According to PET-OMat-S (machine-learned potential), tetragonal Tl2GeTe in I-42d has a shear modulus (Hill average) of 13.85 GPa, a Young's modulus (Hill average) of 35.71 GPa, an elastic constant C11 of 38.49 GPa, an elastic constant C12 of 23.27 GPa, an elastic constant C13 of 22.36 GPa and an elastic constant C33 of 41.13 GPa.

At the PET-OMat-S (machine-learned potential) level, orthorhombic NiPdCo2Mn4 in Amm2 shows a shear modulus (Hill average) of 71.88 GPa, a Young's modulus (Hill average) of 188.5 GPa, a Poisson's ratio (Hill average) of 0.311, a longitudinal speed of sound in a polycrystal of 5.675 km/s, a transverse speed of sound in a polycrystal of 2.972 km/s and an elastic Debye temperature of 422.9 K.

According to MACE-MPA-0 (machine-learned potential), NdBiSbO4Cl in I4/mmm has a shear modulus (Hill average) of 19.57 GPa, a Young's modulus (Hill average) of 53.97 GPa, an elastic constant C11 of 201.5 GPa, an elastic constant C12 of 48.00 GPa, an elastic constant C13 of 33.79 GPa and an elastic constant C33 of 89.80 GPa.

At the rev-vdW-DF2 level, orthorhombic H5NCl2 in Imm2 shows a shear modulus (Hill average) of 5.18 GPa, a Young's modulus (Hill average) of 13.95 GPa and a Poisson's ratio (Hill average) of 0.346.

According to PET-OMat-S (machine-learned potential), tetragonal MnNi3La2Ge4 in P-4m2 has a shear modulus (Hill average) of 45.75 GPa, a Young's modulus (Hill average) of 118.5 GPa, an elastic constant C11 of 155.0 GPa, an elastic constant C12 of 50.12 GPa, an elastic constant C13 of 79.47 GPa and an elastic constant C33 of 140.1 GPa.

At the SevenNet-l3i5 (machine-learned potential) level, tetragonal Zn2Pt3V in P4/mmm shows a shear modulus (Hill average) of 53.97 GPa, a Young's modulus (Hill average) of 146.4 GPa, an elastic constant C11 of 292.6 GPa, an elastic constant C12 of 131.9 GPa, an elastic constant C13 of 136.3 GPa and an elastic constant C33 of 181.2 GPa.

At the PET-OMAD-S (machine-learned potential) level, orthorhombic PbAg2SSe2 in Cmc2_1 shows a shear modulus (Hill average) of 9.99 GPa, a Young's modulus (Hill average) of 28.07 GPa, a Poisson's ratio (Hill average) of 0.405, a longitudinal speed of sound in a polycrystal of 3.136 km/s, a transverse speed of sound in a polycrystal of 1.256 km/s and an elastic Debye temperature of 141.6 K.

At the GGA-PBEsol level, trigonal Na2ZrF6 (sodium hexafluorozirconate(IV)) in P-31m shows a shear modulus (Hill average) of 23.08 GPa, a Young's modulus (Hill average) of 59.00 GPa, an elastic constant C11 of 65.94 GPa, an elastic constant C12 of 26.51 GPa and an elastic constant C13 of 36.73 GPa.

According to MACE-MPA-0 (machine-learned potential), hexagonal GaMnNbC in P-6m2 has a shear modulus (Hill average) of 91.04 GPa, a Young's modulus (Hill average) of 233.7 GPa, an elastic constant C11 of 305.7 GPa, an elastic constant C12 of 123.4 GPa, an elastic constant C13 of 127.7 GPa and an elastic constant C33 of 253.5 GPa.

At the r²SCAN level, Ir7In in Fm-3m shows a shear modulus (Hill average) of 179.0 GPa, a Young's modulus (Hill average) of 454.1 GPa, an elastic constant C11 of 507.5 GPa, an elastic constant C12 of 236.2 GPa, an elastic constant C44 of 215.6 GPa and a Poisson's ratio (Hill average) of 0.268.

At the EAM (force field) level, tetragonal Ag3Ti in P4/nmm shows a shear modulus (Hill average) of 29.64 GPa, a Young's modulus (Hill average) of 80.87 GPa, an elastic constant C11 of 150.9 GPa, an elastic constant C12 of 56.04 GPa, an elastic constant C13 of 89.58 GPa and an elastic constant C33 of 120.7 GPa.

According to PET-OMAD-S (machine-learned potential), orthorhombic Al3Na4Ge in Pmm2 has a shear modulus (Hill average) of 16.43 GPa, a Young's modulus (Hill average) of 40.72 GPa, a Poisson's ratio (Hill average) of 0.239, a longitudinal speed of sound in a polycrystal of 4.596 km/s, a transverse speed of sound in a polycrystal of 2.691 km/s and an elastic Debye temperature of 314.8 K.

At the MACE-MPA-0 (machine-learned potential) level, ScPbIO6 in P312 shows a shear modulus (Hill average) of 37.84 GPa, a Young's modulus (Hill average) of 98.54 GPa, an elastic constant C11 of 164.4 GPa, an elastic constant C12 of 87.66 GPa, an elastic constant C13 of 42.93 GPa and an elastic constant C33 of 106.5 GPa.

At the PET-OMat-S (machine-learned potential) level, cubic NiNb7 in Im-3m shows a shear modulus (Hill average) of 33.15 GPa, a Young's modulus (Hill average) of 93.58 GPa, an elastic constant C11 of 256.1 GPa, an elastic constant C12 of 135.7 GPa, an elastic constant C44 of 21.73 GPa and a Poisson's ratio (Hill average) of 0.411.

According to SevenNet-0 (machine-learned potential), MnNiTe in R3m has a shear modulus (Hill average) of 30.92 GPa, a Young's modulus (Hill average) of 84.68 GPa, a highest zone-centre vibration of the computed cell of 201.5 cm⁻¹, a Poisson's ratio (Hill average) of 0.369, a longitudinal speed of sound in a polycrystal of 4.417 km/s and a transverse speed of sound in a polycrystal of 2.011 km/s.

Experimentally, Fe3Si (Fm-3m) has a shear modulus of 88 GPa (experimental value quoted from Rausch and Kayser), a Young's modulus of 203.07 GPa, a C11 of 232 GPa (single crystal, 293 K, ultrasonic), a C12 of 156 GPa (single crystal, 293 K, ultrasonic) and a C44 of 135 GPa (single crystal, 293 K, ultrasonic). At the PET-OMat-S (machine-learned potential) level, Fe3Si in Fm-3m shows a shear modulus (Hill average) of 96.93 GPa, a Young's modulus (Hill average) of 248.7 GPa, an elastic constant C11 of 264.4 GPa, an elastic constant C12 of 154.5 GPa, an elastic constant C44 of 141.7 GPa and a Poisson's ratio (Hill average) of 0.283.

According to PET-OMat-S (machine-learned potential), orthorhombic InVO4 (indium orthovanadate) in Cmcm has a shear modulus (Hill average) of 39.51 GPa, a Young's modulus (Hill average) of 101.0 GPa, a Poisson's ratio (Hill average) of 0.278, a longitudinal speed of sound in a polycrystal of 5.391 km/s, a transverse speed of sound in a polycrystal of 2.988 km/s and an elastic Debye temperature of 407.6 K.

According to PET-OMAD-S (machine-learned potential), monoclinic V2ZnCaO7 in C2 has a shear modulus (Hill average) of 26.38 GPa, a Young's modulus (Hill average) of 71.98 GPa, a Poisson's ratio (Hill average) of 0.364, a longitudinal speed of sound in a polycrystal of 5.789 km/s, a transverse speed of sound in a polycrystal of 2.675 km/s and an elastic Debye temperature of 380.8 K.

At the PET-OMAD-S (machine-learned potential) level, orthorhombic BiLi3Se4 in Cmmm shows a shear modulus (Hill average) of 23.77 GPa, a Young's modulus (Hill average) of 61.00 GPa, a Poisson's ratio (Hill average) of 0.283, a longitudinal speed of sound in a polycrystal of 3.750 km/s, a transverse speed of sound in a polycrystal of 2.062 km/s and an elastic Debye temperature of 251.0 K.

According to PET-OMAD-S (machine-learned potential), Hf3WN6 in Cmc21 has a shear modulus (Hill average) of 75.10 GPa, a Young's modulus (Hill average) of 199.6 GPa, a Poisson's ratio (Hill average) of 0.329, a longitudinal speed of sound in a polycrystal of 5.134 km/s, a transverse speed of sound in a polycrystal of 2.593 km/s and an elastic Debye temperature of 378.6 K.

At the PET-OMat-S (machine-learned potential) level, trigonal CrCsSO6 in P312 shows a shear modulus (Hill average) of 21.36 GPa, a Young's modulus (Hill average) of 57.19 GPa, an elastic constant C11 of 150.4 GPa, an elastic constant C12 of 95.34 GPa, an elastic constant C13 of 16.21 GPa and an elastic constant C33 of 63.97 GPa.

At the MACE-MPA-0 (machine-learned potential) level, rhombohedral LaCsO2 in R-3m shows a shear modulus (Hill average) of 30.76 GPa, a Young's modulus (Hill average) of 78.57 GPa, an elastic constant C11 of 136.6 GPa, an elastic constant C12 of 48.43 GPa, an elastic constant C13 of 22.06 GPa and an elastic constant C33 of 89.59 GPa.

At the PET-OMat-S (machine-learned potential) level, PAsTe3 in P21/m shows a shear modulus (Hill average) of 10.86 GPa, a Young's modulus (Hill average) of 28.76 GPa, a Poisson's ratio (Hill average) of 0.324, a longitudinal speed of sound in a polycrystal of 2.744 km/s, a transverse speed of sound in a polycrystal of 1.400 km/s and an elastic Debye temperature of 151.5 K.

According to PET-OMat-S (machine-learned potential), HfMnRhFe in F-43m (remark: doubtful: the cell is unstable against strain in DFT) has a shear modulus (Hill average) of 57.27 GPa, a Young's modulus (Hill average) of 152.4 GPa, an elastic constant C11 of 201.4 GPa, an elastic constant C12 of 123.8 GPa, an elastic constant C44 of 74.32 GPa and a Poisson's ratio (Hill average) of 0.330.

According to PET-MAD-S 1.6 (machine-learned potential), orthorhombic CuRhNb4 in Cmmm has a shear modulus (Hill average) of 50.41 GPa, a Young's modulus (Hill average) of 138.2 GPa, a Poisson's ratio (Hill average) of 0.371, a longitudinal speed of sound in a polycrystal of 5.212 km/s, a transverse speed of sound in a polycrystal of 2.362 km/s and an elastic Debye temperature of 311.6 K.

According to PET-OMat-S (machine-learned potential), trigonal Zn3HgSe3Te in P3m1 has a shear modulus (Hill average) of 19.10 GPa, a Young's modulus (Hill average) of 50.40 GPa, an elastic constant C11 of 67.67 GPa, an elastic constant C12 of 33.73 GPa, an elastic constant C13 of 31.04 GPa and an elastic constant C33 of 95.48 GPa.

According to GFN1-xTB (tight binding), orthorhombic B4AlP3As2 in Imm2 has a shear modulus (Hill average) of 91.32 GPa, a Young's modulus (Hill average) of 222.0 GPa, a Poisson's ratio (Hill average) of 0.215, a Vickers hardness (empirical estimate) of 13.79 GPa, a longitudinal speed of sound in a polycrystal of 8.236 km/s and a transverse speed of sound in a polycrystal of 4.961 km/s.

According to MACE-MPA-0 (machine-learned potential), Mg2Cd2S3Se in P4/mmm has a shear modulus (Hill average) of 36.01 GPa, a Young's modulus (Hill average) of 92.41 GPa, an elastic constant C11 of 122.5 GPa, an elastic constant C12 of 46.36 GPa, an elastic constant C13 of 46.19 GPa and an elastic constant C33 of 116.5 GPa.

At the MACE-MPA-0 (machine-learned potential) level, tetragonal Al4GaN2As3 in I-4m2 (remark: doubtful: it relaxed to a cell whose proportions differ from the given one's by over 8%) shows a shear modulus (Hill average) of 35.34 GPa, a Young's modulus (Hill average) of 94.31 GPa, an elastic constant C11 of 126.0 GPa, an elastic constant C12 of 68.19 GPa, an elastic constant C13 of 82.71 GPa and an elastic constant C33 of 141.5 GPa.

According to CHGNet 0.3.0 (machine-learned potential), rhombohedral NiB2SiO6 in R-3 has a shear modulus (Hill average) of 77.98 GPa, a Young's modulus (Hill average) of 198.8 GPa, an elastic constant C11 of 371.6 GPa, an elastic constant C12 of 122.6 GPa, an elastic constant C13 of 59.82 GPa and an elastic constant C33 of 190.5 GPa.

According to LDA, hexagonal SrRbSb in P6_3/mmc has a shear modulus (Hill average) of 21.67 GPa, a Young's modulus (Hill average) of 52.77 GPa, an elastic constant C11 of 62.84 GPa, an elastic constant C12 of 22.52 GPa and an elastic constant C13 of 16.18 GPa.

According to PET-OMAD-S (machine-learned potential), ZrNbV4 in Cm has a shear modulus (Hill average) of 14.37 GPa, a Young's modulus (Hill average) of 41.73 GPa, a Poisson's ratio (Hill average) of 0.452, a longitudinal speed of sound in a polycrystal of 4.818 km/s, a transverse speed of sound in a polycrystal of 1.430 km/s and an elastic Debye temperature of 195.6 K.